Calculated properties

We ran r2SCAN+U on AuCoO2 (#194) and found that its calculated band gap is 0.7 eV.

When Lu2Ca2NaAsSe2S2 (#12) is calculated with TASK, the calculated band gap is 1.5 eV.

When ZnHgSeS (#160) is calculated with HSE06+D3, the calculated band gap is 1.3 eV.

When SnTiZn2N4 (#31) is calculated with hybrid DFT (HSE06), the calculated band gap is 3.1 eV.

We ran hybrid DFT (HSE06) on BiPbTe4 (#164) and found that its calculated band gap is 0.8 eV.

We ran hybrid DFT (HSE06) on SnSi (F-43m) and found that its calculated band gap is 1.1 eV.

When NH4Cl (P4/nmm) is calculated with hybrid DFT (HSE06), the calculated band gap is 6.6 eV.

Measurements on MoO3 (Pnma) find a band gap of 2.9 eV (direct). When molybdenum trioxide (#189) is calculated with hybrid DFT (HSE06), the calculated band gap is 3.1 eV.

We ran rev-vdW-DF2 on In4Ta4MoSe10 (Amm2) and found that its calculated band gap is 0.0 eV.

We ran hybrid DFT (HSE06) on ordered Ge0.5Si0.5O2 (#65) and found that its calculated band gap is 5.3 eV.

When CuCo4InSe8 (F-43m) is calculated with hybrid DFT (HSE06), the calculated band gap is 0.9 eV.

When MgAl2SiN4 (P21) is calculated with DD-r2SCANH, the calculated band gap is 6.5 eV.

As measured, V2O5 (Pmmn) has a band gap of 2.34 eV. We ran DD-RSH-CAM on vanadium pentoxide (#9) and found that its calculated band gap is 4.2 eV.

Experimentally, InBiS3 (Pnma) has a band gap of 1.3 eV (film, 500 nm, optical absorption). When InBiS3 (#62) is calculated with hybrid DFT (HSE06), the calculated band gap is 2.3 eV.

We ran hybrid DFT (HSE06) on InSc3O6 (#54) and found that its calculated band gap is 5.0 eV.

When fluorite-type barium bromide is calculated with hybrid DFT (HSE06), the calculated band gap is 5.7 eV.

When Ba2Ge4Te3Se7 (#9) is calculated with G0W0 with spin-orbit coupling, the calculated band gap is 1.9 eV.

When As2S3 (amorphous) is measured, the band gap is 2.4 eV. We ran DD-r2SCANH with spin-orbit coupling on arsenic trisulfide (#31) and found that its calculated band gap is 3.3 eV.

When Be3P2Se2 (#141) is calculated with hybrid DFT (HSE06), the calculated band gap is 0.9 eV.

We ran hybrid DFT (HSE06) on CuCsPTe2Se (#14) and found that its calculated band gap is 1.8 eV.

We ran hybrid DFT (HSE06) on MgAs2O6 (#162) and found that its calculated band gap is 5.5 eV.

Experiment gives AgScO2 (R-3m) an optical gap of 3.8 eV (powder, diffuse reflectance). We ran an optimally tuned hybrid with spin-orbit coupling on AgScO2 (R-3m) and found that its calculated band gap is 3.9 eV.

Measurements on Mg0.75Cd0.25Te (alloy, F-43m) find a band gap of 2.8 eV (film). When ordered Mg0.75Cd0.25Te (#215) is calculated with DD-r2SCANH with spin-orbit coupling, the calculated band gap is 3.1 eV.

When TiZnCuO4 (#74) is calculated with r2SCAN+U, the calculated band gap is 1.9 eV.